La4O4Se3 (Amm2): theory against experiment

Volume: calculated: DFT (r2SCAN) 21.19 Å³/atom; DFT-PBEsol 20.4 Å³/atom; DFT (LDA) 19.95 Å³/atom; r2SCAN+D3(BJ)-ATM 20.95 Å³/atom; AM05 20.53 Å³/atom; r2SCANh 21.13 Å³/atom; OFR2 20.47 Å³/atom; DFT-PBE 21.35 Å³/atom; HSEsol 20.47 Å³/atom; PET-MAD-S 1.6 (machine-learned potential) 20.95 Å³/atom; MACE-MPA-0 (machine-learned potential) 21.08 Å³/atom; HSE06+D3 20.18 Å³/atom; r2SCAN+rVV10 20.9 Å³/atom; hybrid DFT (HSE06) 21.05 Å³/atom | expt.: 21.02 Å³/atom (298 K, diffraction)
Band gap: calculated: QSGW 3.22 eV; G0W0 with spin-orbit coupling 2.54 eV; hybrid DFT (HSE06) 2.23 eV; evGW0 2.87 eV; DFT-PBE 1.45 eV; HSEsol 2.34 eV; an optimally tuned hybrid with spin-orbit coupling 2.54 eV; r2SCAN+D3(BJ)-ATM 1.64 eV; DFT (LDA) 1.12 eV; optB86b-vdW 1.38 eV; DD-r2SCANH with spin-orbit coupling 2.42 eV; DFT-PBEsol 1.15 eV; r2SCAN+D3(BJ) 1.66 eV; DFT (r2SCAN) 1.82 eV | expt.: 1.89 eV (diffuse reflectance); 1.9 eV (powder, diffuse reflectance)
Density: calculated: DFT-PBEsol 6.337 g/cm³; hybrid DFT (HSE06) 6.14 g/cm³; DFT-PBE 6.05 g/cm³; HSE06+D3 6.41 g/cm³; r2SCANh 6.12 g/cm³; HSEsol 6.32 g/cm³; optB86b-vdW 6.21 g/cm³; DFT (r2SCAN) 6.1 g/cm³; r2SCAN+rVV10 6.19 g/cm³ | expt.: 6.19 g/cm³ (single crystal, directly measured density); 6.1 g/cm³ (single crystal, X-ray diffraction)